First-principles data

Compound	Space group	System	expt.	Method	Remark	Result
FeMoF6	P2/c, monoclinic	-	-	a study of an altermagnet's splitting in HSE06 (with r2SCAN+U's k-mesh correction)	from a coarse k-mesh	mean AM spin splitting at the HSE06 level 0.009 eV
Na2Bi2Sc3F17	P-1, triclinic	spin-unpolarized	-	r2SCAN+rVV10	-	formation enthalpy -3.50 eV atom⁻¹
alpha-titanium(II) oxide	-	-	-	r2SCAN+U	-	magnetic moment per atom 0.00 μB per atom
KBPO4F	Cc, monoclinic	-	-	r2SCAN0	-	magnetic moment per atom 0.00 μB per atom
BaAu2Te2	Pnma, orthorhombic	-	-	r2SCAN+rVV10	-	mean atomic volume 28.8 Å3/atom
K4I3Br	Pm-3m, cubic	-	-	the RPA on the volume (on PBEsol's orbitals)	-	RPA atomic volume 41.59 Å3/atom
PtAuPb	Cmcm, orthorhombic	-	-	DFT-r2SCAN	-	formation enthalpy -0.13 eV atom⁻¹
K2CdSn	P63/mmc	-	-	DFT-r2SCAN	-	magnetic moment per atom 0.00 μB per atom
Cr2SiB2	P6_3/mmc, hexagonal	spin-unpolarized	-	DFT-r2SCAN	-	mass per unit volume 5.44 g/cc; crystal binding energy relative to isolated atoms 5.06 eV atom⁻¹; total DOS at the Fermi energy 0.462 per eV per atom
LaScN2	P4/nmm, tetragonal	-	-	DFT-HSE06	-	magnetic moment per atom 0.00 μB per atom
Th2MnSi3	P6/mmm, hexagonal	-	-	DFT-r2SCAN	-	calculated band gap 0.00 eV
BaCd2Sb2	P-3m1, trigonal	-	-	DFT-r2SCAN	-	mean atomic volume 32.8 Å3/atom
Na2S2O6	Fdd2	-	-	DFT-HSE06	-	calculated band gap 6.83 eV
Sc2CoBe2	Immm, orthorhombic	-	-	DFT-r2SCAN	-	bulk modulus 101 GPa
MnWO4 (manganese(II) tungstate)	P2/c, monoclinic	-	density 7 g/cm³ (huebnerite)	DFT-r2SCAN	-	mass per unit volume 7.33 g/cc; E_hull (compound itself excluded from the hull) -90 meV atom⁻¹; crystal binding energy relative to isolated atoms 6.06 eV atom⁻¹
KCoIO6	Imma	-	-	r2SCAN+U	-	calculated band gap 1.09 eV
CaFe2O4	Cmmm	-	-	r2SCAN+U	-	mean atomic volume 11.9 Å3/atom
KSnF5	P4/mmm	-	-	r2SCAN+rVV10	-	formation enthalpy -2.89 eV atom⁻¹
MnCoGa4	P4_2/mmc, tetragonal	-	-	DFT-r2SCAN	-	magnetic moment per atom 0.28 μB per atom
Mn3SbN	P-4m2	-	-	DFT-r2SCAN	-	bulk modulus 82 GPa
LiVO2F2	P2_1/c, monoclinic	-	-	DFT-r2SCAN	-	formation enthalpy -2.84 eV atom⁻¹
Ca3ScSb3	R3c, rhombohedral	-	-	r2SCAN+rVV10	-	mass per unit volume 4.47 g/cc; crystal binding energy relative to isolated atoms 3.97 eV atom⁻¹
BaGe2 (barium digermanide)	P6_3mc, hexagonal	-	BaGe2 (orthorhombic, Pnma): band gap 1.0 eV	DFT-HSE06	-	calculated direct band gap 0.75 eV
Ca2Ir2Hg	Immm, orthorhombic	-	-	DFT-r2SCAN	-	bulk modulus 92 GPa
K2NaGaAs2	Ibam	-	-	DFT-HSE06	-	calculated band gap 1.70 eV
Ca2CrRuO6	P2_1/c, monoclinic	-	-	DFT-r2SCAN	-	formation enthalpy -2.40 eV atom⁻¹
LiCoO2 (lithium cobaltate)	P-1, triclinic	-	-	DFT-HSE06	-	calculated band gap 1.75 eV
LiF·2H2O	P4_12_12, tetragonal	-	-	r2SCAN+rVV10	-	mass per unit volume 1.50 g/cc; E_hull (compound itself excluded from the hull) 39 meV atom⁻¹; crystal binding energy relative to isolated atoms 3.76 eV atom⁻¹
calcite-type chromium(III) borate	-	-	volume 8.59 Å³/atom (diffraction)	r2SCAN+rVV10	-	mean atomic volume 8.6 Å3/atom
H2S3O4Cl8	C2, monoclinic	-	-	r2SCAN+D4	-	formation enthalpy -0.64 eV atom⁻¹
CsNaZrF6	F-43m	-	-	DFT-r2SCAN	-	magnetic moment per atom 0.00 μB per atom
LiCdVF6	P-31c, trigonal	element: Li	-	r2SCAN+U	-	hull distance of the fully Li-depleted structure -17 meV atom⁻¹